Computed values

formula & symmetry & case & method & calculated band gap [eV] & experiment \\
\hline
TiTaNb$_{3}$Ru$_{5}$ & Pm & - & PBE & 0.00 & - \\
ordered SnS$_{1.5}$Se$_{0.5}$ & Pmc2$_{1}$ & uniaxial strain ε = +1.2% along [010] & PBE+D3(BJ) & 0.65 & - \\
RbGaCuN2 & P-4m2 & +3% uniaxial strain along [001] & PBE+D3(BJ)+SOC & 0.00 & - \\
zinc-blende InP & - & - & GW (G0W0 from PBE) & 0.92 & band gap 1.35 eV (cubic (-43m)) \\
RbNaHI & P4mm & uniaxial strain ε = +1% along [001] & GW (G0W0 from LDA) & 5.29 & - \\
GaAlPSb & Pmm2 & -1% biaxial strain in the (010) plane & PW91 & 0.31 & - \\
InTaO4 & P-4m2 & - & PBE & 2.73 & - \\
CaMnO$_{2}$ & I4$_{1}$/amd & - & PBE & 1.33 & - \\
4H-SnSe2 & P63mc & - & HSE06@PBE & 0.72 & SnSe2 (phase not stated): band gap 1.0 eV (single crystal, indirect) \\
InAlAsSb & R3m & +2.25% [0001]/[11$\bar{2}$0] shear strain & revPBE & 0.00 & - \\
KSnAs & P6$_{3}$/mmc & fixed KZnAs cell & revPBE & 0.00 & unstrained KSnAs (P63mc): optical gap 0.65 eV (from a Tauc plot for an indirect gap, at an unstated temperature, by diffuse reflectance) \\
ordered Ga$_{0.5}$Al$_{0.5}$N & P3m1 & uniaxial strain ε = +2% along [0001] & PBE0 & 4.73 & - \\
scheelite SrWO$_{4}$ & I4$_{1}$/a & - & GW (G0W0 from PBE) & 6.49 & - \\
wurtzite AlN & P6$_{3}$mc & - & PW91 & 4.12 & band gap 6.1 eV (wurtzite, 0 K) \\
GeO$_{2}$ & P4$_{3}$2$_{1}$2 & - & MS2 & 3.60 & GeO2 (rutile, P42/mnm): optical gap 5.35 eV (direct-allowed transition) \\
Al$_{2}$B$_{2}$N$_{2}$AsP & P$\bar{6}$m2 & +1.2% [11$\bar{2}$0]/[0001] shear strain & TASK & 0.40 & - \\